First-principles data

compound & space group & system & functional & remark & mean atomic volume [Å^3/atom] & experiment \\
\hline
AlGaO3 & R3c & - & SevenNet-l3i5 (machine-learned potential) & - & 9.4 & - \\
MgO6Sn5 & P4mm & +1.6% biaxial strain in the (001) plane & r²SCAN+D3(BJ) & - & 17.6 & - \\
NaKH2S2 & Pccm & - & PET-OMat-S (machine-learned potential) & doubtful: it relaxed to a cell whose proportions differ from the given one's by over 8% & 25.9 & - \\
ThGa & Pnma & -0.75% uniaxial strain along [001] & DFT (PBEsol) & - & 24.6 & unstrained ThGa (Pnma): volume 25.58 Å³/atom (diffraction) \\
Ga3In3S2Se4 & Cm & - & rev-vdW-DF2 & - & 26.5 & - \\
GePb2Si5 & Cmm2 & - & DFT (PBE) & - & 25.4 & - \\
Al4As4In3P3 & R3m & - & DFT (r2SCAN) & - & 24.1 & - \\
tetragonal LaVO4 & I41/amd & +2% biaxial strain in the (100) plane & DFT (r2SCAN) & - & 15.6 & unstrained LaVO4 (P21/c): volume 13.90 Å³/atom (293 K, diffraction) \\
GeN8Si2Sn3 & Pm & +0.75% biaxial strain in the (001) plane & DFT (PBE) & - & 14.1 & - \\
hafnium disulfide & I41/amd & - & DFT (PBE) & - & 23.9 & - \\
O5STi & Pnma & - & SevenNet-l3i5 (machine-learned potential) & - & 14.1 & volume 12.95 Å³/atom (298 K, diffraction) \\
SnGe13 & Cm & -2% biaxial strain in the (010) plane & DFT (PBE) & - & 24.0 & - \\
CSn7 & Cm & - & MACE-MPA-0 (machine-learned potential) & - & 30.3 & - \\
Li4Fe4As3Bi & P4mm & -0.8% uniaxial strain along [001] & MACE-MPA-0 (machine-learned potential) & - & 15.5 & - \\
As2CaV2 & P-3m1 & -0.75% biaxial strain in the (0001) plane & SevenNet-0 (machine-learned potential) & - & 19.3 & - \\
KO3RbSn2 & R-3m & +0.5% biaxial strain in the (0001) plane & SevenNet-0+D3(BJ) (machine-learned potential) & - & 21.9 & - \\
platinum ditelluride & P-3m1 & - & DFT (LDA) & - & 23.5 & volume 24.43 Å³/atom (diffraction) \\
WMo2N3 & P-3m1 & - & PET-MAD-S 1.6 (machine-learned potential) & - & 10.0 & - \\
lanthanum oxyiodide & P4/nmm & - & PET-OMat-S+D3(BJ) (machine-learned potential) & - & 25.7 & volume 26.12 Å³/atom (diffraction) \\
GeTiO4 & F-43m & - & DFT (PBE) & - & 23.1 & - \\
CdZnGa4O8 & F-43m & +1% uniaxial strain along [001] & PET-OMAD-S (machine-learned potential) & - & 11.0 & - \\
LiS2Sc & P-6m2 & - & MACE-MPA-0 (machine-learned potential) & - & 21.2 & - \\
GeSi5W3 & Fmm2 & at 8 GPa & PET-MAD-S 1.6 (machine-learned potential) & - & 13.1 & - \\
Ga2In2Se3Te & P3m1 & - & r²SCAN+D3(BJ) & - & 28.4 & - \\